First-principles data

compound, space group, functional, remark, result, measured
Y3VO5(OH)3, P21/m, r²SCAN+U and HSE06, -, electronic permittivity 3.59; ionic permittivity 8.67; refractive index 1.90; birefringence 0.027; reflectance below the gap 0.096; electronic polarisability 18.0 Å³ per formula unit, -
sodium orthoniobate, "C2/m, no. 12", r2SCAN meta-GGA, -, electronic permittivity 3.20; ionic permittivity 10.0; refractive index 1.79; birefringence 0.110; reflectance below the gap 0.080; electronic polarisability 9.78 Å³ per formula unit, -
K3La(PO4)2, P21/m, HSE06 hybrid DFT, -, electronic permittivity 2.66; refractive index 1.63; birefringence 0.040; reflectance below the gap 0.057; electronic polarisability 17.4 Å³ per formula unit, -
V4O5(AsO4)2, P1, r²SCAN and HSE06, -, electronic permittivity 4.71; ionic permittivity 7.35; refractive index 2.17; birefringence 0.179; reflectance below the gap 0.136; electronic polarisability 27.6 Å³ per formula unit, -
AgZn2GaO4, I-42m, r2SCAN meta-GGA, -, electronic permittivity 4.93; ionic permittivity 4.99; refractive index 2.22; birefringence 0.030; reflectance below the gap 0.144; electronic polarisability 13.6 Å³ per formula unit, -
MgIrF6, "R-3, no. 148", HSE06 hybrid DFT, -, electronic permittivity 2.40; refractive index 1.55; birefringence 0.012; reflectance below the gap 0.046; electronic polarisability 7.55 Å³ per formula unit, -
HgCd3S4, Pmn21, HSE06 hybrid DFT, -, electronic permittivity 5.60; refractive index 2.37; birefringence 0.017; reflectance below the gap 0.165; electronic polarisability 29.1 Å³ per formula unit, -
phosphorus, "P2/m, no. 10", HSE06 hybrid DFT, -, electronic permittivity 10.8; refractive index 3.28; birefringence 0.844; reflectance below the gap 0.284; electronic polarisability 3.69 Å³ per formula unit, "P (black phosphorus, Cmce): size of the birefringence 0.245 (at 520 nm); P (yellow, I-43m): refractive index 2.1442 (at 589 nm, 298 K)"
Y2MgSe4, Fd-3m, HSE06 hybrid DFT, -, electronic permittivity 5.44; refractive index 2.33; birefringence 0.000; reflectance below the gap 0.160; electronic polarisability 27.7 Å³ per formula unit, -
BiSiTe3, "R-3, no. 148", r²SCAN and r²SCAN+rVV10, -, electronic permittivity 13.1; ionic permittivity 11.9; refractive index 3.62; birefringence 0.864; reflectance below the gap 0.322; electronic polarisability 32.2 Å³ per formula unit, -
FeSbO2F2, "C2/c, no. 15", HSE06 hybrid DFT, -, electronic permittivity 4.18; refractive index 2.05; birefringence 0.345; reflectance below the gap 0.118; electronic polarisability 9.78 Å³ per formula unit, -
RbCa2Ta3O10, P4/mmm, HSE06 hybrid DFT, -, electronic permittivity 3.63; refractive index 1.91; birefringence 0.071; reflectance below the gap 0.097; electronic polarisability 25.7 Å³ per formula unit, -
MgCl2·H2O, "Pnma, no. 62", HSE06 hybrid DFT, -, electronic permittivity 2.55; refractive index 1.60; birefringence 0.029; reflectance below the gap 0.053; electronic polarisability 7.27 Å³ per formula unit, -
LiLa2ReO6, "P21/c, no. 14", HSE06 hybrid DFT, -, electronic permittivity 4.73; refractive index 2.17; birefringence 0.040; reflectance below the gap 0.137; electronic polarisability 16.5 Å³ per formula unit, -
Pb2YSbO6, "C2/c, no. 15", r2SCAN meta-GGA, -, electronic permittivity 5.12; ionic permittivity 37.7; refractive index 2.26; birefringence 0.019; reflectance below the gap 0.150; electronic polarisability 20.0 Å³ per formula unit, -
CoGa2F9, "C2/m, no. 12", r²SCAN+U and HSE06, -, electronic permittivity 2.20; ionic permittivity 4.57; refractive index 1.48; birefringence 0.040; reflectance below the gap 0.038; electronic polarisability 11.0 Å³ per formula unit, -
BiAlO3, "Pmc21, no. 26", r2SCAN meta-GGA, -, electronic permittivity 5.07; ionic permittivity 39.8; refractive index 2.25; birefringence 0.197; reflectance below the gap 0.148; electronic polarisability 8.04 Å³ per formula unit, -
K2NaVF6, "R-3m, no. 166", r²SCAN+U and HSE06, has imaginary modes, electronic permittivity 2.04; refractive index 1.43; birefringence 0.003; reflectance below the gap 0.031; electronic polarisability 8.76 Å³ per formula unit; highest polar longitudinal frequency 606 cm-1, -
BaNi2V2O8, R-3, HSE06 hybrid DFT, -, electronic permittivity 4.05; refractive index 2.01; birefringence 0.052; reflectance below the gap 0.113; electronic polarisability 19.8 Å³ per formula unit, -
Ba2MgAsP, "Cmc21, no. 36", HSE06 hybrid DFT, -, electronic permittivity 7.57; refractive index 2.75; birefringence 0.097; reflectance below the gap 0.218; electronic polarisability 25.6 Å³ per formula unit, -
ZnVO3, "P-1, no. 2", HSE06 hybrid DFT, -, electronic permittivity 4.97; refractive index 2.23; birefringence 0.315; reflectance below the gap 0.145; electronic polarisability 7.05 Å³ per formula unit, -
lead(II) oxide, "Pmn21, no. 31", HSE06 hybrid DFT, -, electronic permittivity 6.28; refractive index 2.51; birefringence 0.207; reflectance below the gap 0.184; electronic polarisability 5.72 Å³ per formula unit, "PbO (massicot, Pbcm): size of the birefringence 0.2; PbO (phase not stated): refractive index 2.621 (at 671 nm, average of principal indices)"
Ba(O2)3, "C2/c, no. 15", HSE06 hybrid DFT, -, electronic permittivity 3.57; refractive index 1.89; birefringence 0.380; reflectance below the gap 0.095; electronic polarisability 12.5 Å³ per formula unit, -
Sr2FeSbO6, "I4/m, no. 87", r²SCAN+U and HSE06, has imaginary modes, electronic permittivity 4.26; ionic permittivity 17.3; refractive index 2.06; birefringence 0.021; reflectance below the gap 0.121; electronic polarisability 15.5 Å³ per formula unit, -
phase III potassium nitrate, -, HSE06 hybrid DFT, -, electronic permittivity 2.14; refractive index 1.46; birefringence 0.197; reflectance below the gap 0.035; electronic polarisability 4.96 Å³ per formula unit, "KNO3 (Pnma): refractive index 1.335 (at 589 nm, lower of two listed indices); KNO3 (niter, Pnma): size of the birefringence 0.172 (single crystal, at 589 nm)"
calcium bismuthide, "P-3m1, no. 164", r²SCAN and r²SCAN+rVV10, -, electronic permittivity 9.02; ionic permittivity 6.53; refractive index 3.00; birefringence 0.181; reflectance below the gap 0.250; electronic polarisability 30.4 Å³ per formula unit, -
Zn2CrV3O8, "R-3, no. 148", HSE06 hybrid DFT, -, electronic permittivity 4.50; refractive index 2.12; birefringence 0.040; reflectance below the gap 0.129; electronic polarisability 19.0 Å³ per formula unit, -
MgMoO4, I41/amd, r2SCAN meta-GGA, has imaginary modes, electronic permittivity 3.38; refractive index 1.84; birefringence 0.043; reflectance below the gap 0.087; electronic polarisability 7.93 Å³ per formula unit; highest polar longitudinal frequency 973 cm-1, "MgMoO4 (C2/m): refractive index 1.82 (powder, at 589 nm, least principal value, grain immersion in white light)"
C4H12Cl2FeO4, P21/c, HSE06 hybrid DFT, -, electronic permittivity 2.55; refractive index 1.60; birefringence 0.086; reflectance below the gap 0.053; electronic polarisability 17.8 Å³ per formula unit, -
Y2MoO5, "Pnma, no. 62", r²SCAN+U and HSE06, -, electronic permittivity 4.94; ionic permittivity 11.9; refractive index 2.22; birefringence 0.069; reflectance below the gap 0.144; electronic polarisability 12.3 Å³ per formula unit, -
Y4Ti3O12, "P-1, no. 2", r2SCAN meta-GGA, -, electronic permittivity 4.46; ionic permittivity 13.6; refractive index 2.11; birefringence 0.101; reflectance below the gap 0.128; electronic polarisability 30.7 Å³ per formula unit, -
lanthanum heptatantalate, "P-6c2, no. 188", HSE06 hybrid DFT, -, electronic permittivity 4.71; refractive index 2.17; birefringence 0.064; reflectance below the gap 0.136; electronic polarisability 44.6 Å³ per formula unit, -